Simulation summary

O1-nickel dioxide [P-3m1] by rVV10 -> volume 10 Å^3/atom
Zr4ZnC2Bi [P-6m2], +2% biaxial strain in the (10-10) plane by MACE-MPA-0 (machine-learned potential) -> volume 18 Å^3/atom
arsenic trioxide (As2O3) [P-421c] by PET-OMat-S+D3(BJ) (machine-learned potential) -> volume 16 Å^3/atom [experimental value: As2O3 (P21/c): volume 15.30 Å³/atom (diffraction)]
Cu2CaSrAs2 [P-3m1], -1.5% uniaxial strain along [0001] by PBEsol -> volume 20 Å^3/atom